Calculations on orthorhombic copper indium diselenide (Amm2) with MACE-MPA-0 (machine-learned potential) yield a V/N of 25.4 Å^3/atom. In experiments on CuInSe2 (I-42d), the volume is 24.30 Å³/atom (293 K, diffraction).